formula  space group  case  functional  remark  result  observed
ScKSSe  No. 160  -  MACE-MPA-0 (machine-learned potential)  -  GH 27.04 GPa; E_Hill 66.85 GPa; second-order elastic constant C11 84.66 GPa; second-order elastic constant C12 23.63 GPa; second-order elastic constant C13 22.11 GPa; second-order elastic constant C33 75.73 GPa  -
B2 NiTi  Pm-3m  at 4 GPa  TPSS  -  DOS within ~0.2 eV of EF 1.354 states/eV per atom; mean magnitude of the group velocity on the Fermi surface 3.499 10⁵ m/s  -
Rb2MgIBr3  Immm  at 1.5 GPa  DFT-r2SCAN  -  onset energy of strong light absorption (abs. coeff. 10/μm) 5.654 eV; reflectivity R(λ = 589 nm) 8.284 %; 589 nm refractive index 1.808; imaginary refractive index (589 nm) 0.000; 193 nm refractive index 2.366; imaginary refractive index (193 nm) 0.457  -
Sn2S3Se  C2/m  +2% biaxial strain in the (001) plane, other dimensions held  HSE06+D3(BJ)  -  computed lowest direct band-gap energy E_dir 1.719 eV  -
WLi₂S₄  No. 121  -  rev-vdW-DF2  -  atomic volume 24.1 A^3/atom  -
Bi₄LiSb₃O₁₄  No. 15  -  DFT-r2SCAN  -  computed E_gap 2.86 eV  -
AlCoFe  No. 107  -  SevenNet-0 (machine-learned potential)  doubtful: it relaxed to a cell whose proportions differ from the given one's by over 8%  formation energy per atom -0.36 eV per atom  -
Zr₂N₂Te  No. 71  -  DFT-PBEsol  -  bulk elastic modulus 117 GPa  -
MoSrTeO₆  No. 149  on the lattice of SrMnTeO6  DFT-HSE06  doubtful  hole effective mass (harmonic mean over directions) 3.218 m0  -
In₃NiMn₂  No. 123  +1% biaxial strain in the (110) plane  DFT-PBEsol  -  lattice parameter a 3.003 Å; unit cell dimension c 10.78 Å; D_calc 8.763 g/cm3; mean NN distance 2.741 Å; minimum first-shell distance around Ni 2.670 Å; longest Ni–X distance (X = first-shell neighbor) 3.003 Å  -
Al₂MoNb₃B₂  No. 156  -  DFT-PBEsol  -  DOS within ~0.2 eV of EF 0.381 states/eV per atom; GH 110.0 GPa; E_Hill 271.2 GPa; second-order elastic constant C11 299.9 GPa; second-order elastic constant C12 92.30 GPa; second-order elastic constant C13 117.5 GPa  -
FePbIn₂Cl₆  No. 148  -  DFT-PBEsol  -  net magnetization 0.40 μB per atom  -
Fe₄MoV₅  No. 123  -  rVV10  -  atomic volume 12.6 A^3/atom  -
NiSr₂O₃F  No. 129  -  DFT-PBEsol  -  net magnetization 0.14 μB per atom  -
Ag₄PtSc₅  No. 123  -  DFT-r2SCAN  doubtful  DOS within ~0.2 eV of EF 0.739 states/eV per atom  -
Zn₄CoHf₅  No. 123  -  PET-OMat-S (machine-learned potential)  -  second-order elastic constant C44 33.97 GPa; isotropic Poisson ratio (VRH) 0.373; longitudinal acoustic velocity (polycrystalline average) 3.793 km s⁻¹; polycrystalline transverse sound velocity 1.706 km s⁻¹; Debye temperature from elastic constants 220.6 K  -
C6F4Cl2  P21/c  -  HSE06+D3(BJ)  doubtful: it includes the strain energy of another functional's geometry  formation energy per atom -0.65 eV per atom  -
ferroelectric orthorhombic ZrO₂  -  +3% shear strain between [010] and [100]  DFT-r2SCAN  -  computed E_gap 4.36 eV  unstrained ZrO2 (P21/c): band gap = 5.5 eV
SnSr₂H₈  No. 12  -  DD-r2SCANH  -  onset energy of strong light absorption (abs. coeff. 10/μm) 5.234 eV; reflectivity R(λ = 589 nm) 8.872 %; 589 nm refractive index 1.848; imaginary refractive index (589 nm) 0.000; 193 nm refractive index 2.361; imaginary refractive index (193 nm) 0.703  -
C₅H₅Br₂N  No. 29  at 4.5 GPa  rVV10  -  atomic volume 10.9 A^3/atom  C5H5Br2N (Pca21) at ambient pressure: volume = 13.59 Å³/atom (293 K, diffraction)
ScInGaNiO6  R3  -  DFT (LDA)  -  net magnetization 0.10 μB per atom  -
Pb₂TiBaO₆  No. 99  -  SOGGA11-X  -  computed E_gap 3.33 eV  -
Nb₁₅Ti  No. 221  -  DFT-HSE06  -  atomic volume 17.8 A^3/atom  -
InB₄P₂As₃  No. 44  -  DFT-r2SCAN  -  DOS within ~0.2 eV of EF 0.094 states/eV per atom  -
InBi  P4/nmm  +2% uniaxial strain along [110]  DFT-r2SCAN  doubtful: the k-mesh, or the interpolation on it, may be too coarse  DOS within ~0.2 eV of EF 0.232 states/eV per atom; mean magnitude of the group velocity on the Fermi surface 6.121 10⁵ m/s  -
VTiB₂  No. 14  -  DFT (LDA)  doubtful: it includes the strain energy of another functional's geometry  formation energy per atom -0.86 eV per atom  -
Cu₆TiZr₂Hf₃  No. 35  on the lattice of Hf3Zr2TiAg6  DFT-PBEsol  -  DOS within ~0.4 eV of EF 0.639 states/eV per atom  -
MnNi₂Sb  No. 221  -3.6% biaxial strain in the (001) plane, other dimensions held  DFT-PBEsol  -  net magnetization 1.02 μB per atom  unstrained MnNi2Sb (Fm-3m): saturation moment per atom = 0.805 μB (low-temperature magnetization)
COSe  No. 160  at 2 GPa  rev-vdW-DF2  -  hole effective mass (harmonic mean over directions) 1.750 m0  -
CsHgNO3Cl2  P63/mmc  +1% biaxial strain in the (10-10) plane, other dimensions held  MACE-MPA-0 (machine-learned potential)  -  ΔE vs. the undeformed cell -1.990 meV atom⁻¹; average in-plane stress (tensile positive) 0.197 GPa  -
Nb₂Hf₂Ge₃  No. 166  -  MACE-MPA-0 (machine-learned potential)  without LO-TO splitting  top zone-centre optical mode 237 cm⁻¹  -
KIn3I4  Cmmm  -  DFT-HSE06  -  computed lowest direct band-gap energy E_dir 2.091 eV  -